Pt3Cr (space group P6_3/mmc), parallel (FM) spin order by AM05 => net magnetization 0.59 Bohr magnetons per atom; vs lab value: Pt3Cr (Cu3Au type, Pm-3m): saturation moment per atom 0.545 μB (0 K, ordered state)
Ni2MnAs (space group P4/mmm), -0.8% biaxial strain parallel to (001) by DFT (PBEsol) => net magnetization 0.00 Bohr magnetons per atom
ZnMnF6 (space group P312) by WC => net magnetization 0.38 Bohr magnetons per atom; vs lab value: ZnMnF6 (phase not stated): saturation moment per atom 0.359 μB (4.2 K)
AmP (space group R-3m) by DFT-LDA (remark: not the ground state) => net magnetization 0.00 Bohr magnetons per atom
Al3Ni2Cr (space group P4/mmm), +1% biaxial strain parallel to (001) by r2SCAN meta-GGA (remark: not the ground state) => net magnetization 0.00 Bohr magnetons per atom
SnNiMn (space group F-43m) by PBEsol+SOC => net magnetization 1.07 Bohr magnetons per atom
Al2Co8TiW (space group P3m1) by PBEsol+SOC => net magnetization 0.26 Bohr magnetons per atom
GaMnAg2Se4 (space group Ama2) by HSE06 hybrid DFT => net magnetization 0.51 Bohr magnetons per atom
Cu3V (space group Pm-3m) by SOGGA => net magnetization 0.73 Bohr magnetons per atom
RuTiBa4O8 (space group Cmmm), -0.5% uniaxial deformation along [010] by DFT (PBEsol) => net magnetization 0.14 Bohr magnetons per atom
UPSe (space group P4/nmm), +2.4% [001] uniaxial strain, lateral dimensions fixed by PBEsol+SOC => net magnetization 0.55 Bohr magnetons per atom; vs lab value: unstrained UPSe (I4/mmm): saturation moment per atom 0.3433 μB (5 K, spontaneous moment from easy-axis magnetisation)
Mn2CrCl6 (space group C2/m) by DFT-LDA => net magnetization 1.55 Bohr magnetons per atom